| Formula | Space group | System | experimental value | Method | Remark | Result |
|---|---|---|---|---|---|---|
| ordered CdSi0.5Ge0.5As2 | I-4, #82 | - | - | GLLB-SC | - | calculated band gap 0.56 eV |
| zinc-blende AlAs | F-43m | (110) surface, 14.1 Å film | AlAs (F-43m): ionisation energy = 6 eV | GGA-PBEsol | - | ionization energy 5.32 eV |
| As2Se3 | C2/m | sheet, 1 layer | - | GGA-PBE | - | electron affinity 4.34 eV |
| NaAg3Ge2S6 | P1, #1 | - | - | GGA-PBEsol | doubtful: it includes the strain energy of another functional's geometry | energy of mixing from Ag2GeS3 and Na2GeS3 in the Cmc21 structure 6.764 meV/atom |
| wurtzite Si0.5Ge0.5 | - | - | - | LDA | - | calculated smallest direct gap 0.355 eV |
| InAlSb2 | P3m1 | (11-20) surface, 6.7 Å film | - | HSE06@PBE | - | ionization energy 5.28 eV |
| Sr2GaSbO6 | I4/m | (100) surface, 11.0 Å film | - | PBE0 | - | electron affinity 4.09 eV |
| HfSn3O8 | Pmmm, #47 | neutral Sn vacancy (site 1 of 3), 24 atoms per supercell, pure elements as reference | - | SevenNet-0 (machine-learned potential) | - | formation energy 11.62 eV |
| bcc Fe | - | (111) surface, 4.9 Å slab | - | GGA-PBE | doubtful | mean distance to the nearest neighbour 2.412 Å |
| CsCl-type TiRu | - | (110) surface, 10.8 Å slab | - | GGA-PBEsol | - | work function 4.59 eV |
| hexagonal InN | - | - | band gap = 0.72 eV | PBE0 | - | calculated widest gap near the Fermi level 1.465 eV; calculated gap between filled and empty levels 1.465 eV |
| ScAlN2 | P4/mmm | - | - | GGA-PBE | - | calculated band gap 0.76 eV |
| Sn2SSe | R-3m | - | - | GGA-PBEsol | - | lattice constant a 4.134 Å; lattice constant c 40.45 Å |
| In3GaTeSe3 | P3m1 | Sb substituting for Te, 1 in 4 | - | HSE06 | - | calculated widest gap near the Fermi level 0.590 eV; calculated gap between filled and empty levels 0.000 eV |
| LiI3O8 | P-4 | - | - | PBE0 | - | calculated band gap 5.02 eV |
| Sb2STe2 | - | substitutional Zn on the Sb site (5-fold site) in a sheet, substituted fraction x = 1/12 | - | MACE-MPA-0 (machine-learned potential) | - | substitution energy -0.21 eV |